Task: estimate the PBEsol result for InCuO [Cmme, no. 67].
Answer: lattice constant a 5.938 angstrom, ρ_calc 6.453 g/cm^3 and average distance from each atom to its closest neighbor 1.997 angstrom

Q: What does MACE-MPA-0 (machine-learned potential) give for CaCu5-type LaCo5 [P6/mmm, no. 191] (-0.75% biaxial strain in the (0001) plane)?
A: The volume is 14.5 Å³/atom.
When unstrained LaCo5 (P6/mmm) is measured, the volume is 14.96 Å³/atom (diffraction).

Task: estimate the MACE-MPA-0 (machine-learned potential) result for MnNiSe2 [R-3m, no. 166].
Answer: lowest optical phonon frequency at Γ (imaginary shown as negative) 61.68 cm-1

Q: What does GFN1-xTB (tight binding) give for CSi5 [P-6m2, no. 187] (+0.5% biaxial strain in the (0001) plane)?
A: The DOS within ~0.4 eV of EF is 0.133 states/eV per atom, the ΔE vs. the undeformed cell is 0.529 meV atom⁻¹ and the average of the two in-plane principal stresses (tension taken as positive) is 0.966 GPa.

Q: What does PET-OMAD-S (machine-learned potential) give for Cd4MgSe2Te3 [Imm2, no. 44] (remark: without LO-TO splitting)?
A: The highest Γ-point phonon frequency is 277 cm-1.

Task: estimate the PBEsol result for AlNbO4 [Pbcn, no. 60] (-1.2% biaxial strain in the (001) plane).
Answer: total (electronic + ionic) dielectric constant 63.4
Measurements on unstrained AlNbO4 (C2/m) find a static permittivity of 12 (ceramic, microwave frequency).

Task: estimate the SevenNet-l3i5 (machine-learned potential) result for SrCaH4 [Pmn21].
Answer: enthalpy of formation -0.53 eV atom⁻¹

Task: estimate the HSEsol result for Ba2TiSnO6 [P4/mmm, no. 123] (+2.4% uniaxial strain along [001]).
Answer: calculated lowest direct bandgap 3.231 eV

Task: estimate the PBE+D3(BJ) result for ZrS2 [P-3m1, no. 164] (-0.5% biaxial strain in the (0001) plane).
Answer: me* 0.55 m0

Q: What does PBEsol give for a 2D sheet of VCrCl6?
A: The workfunction is 5.79 eV.

Q: What does PBE give for Cu2ZnTiS4 [Pmn21, no. 31] (remark: doubtful: it includes the strain energy of another functional's geometry)?
A: The enthalpy of formation is -0.74 eV atom⁻¹.

Task: estimate the WC result for a 2D sheet of FeTe.
Answer: workfunction 4.35 eV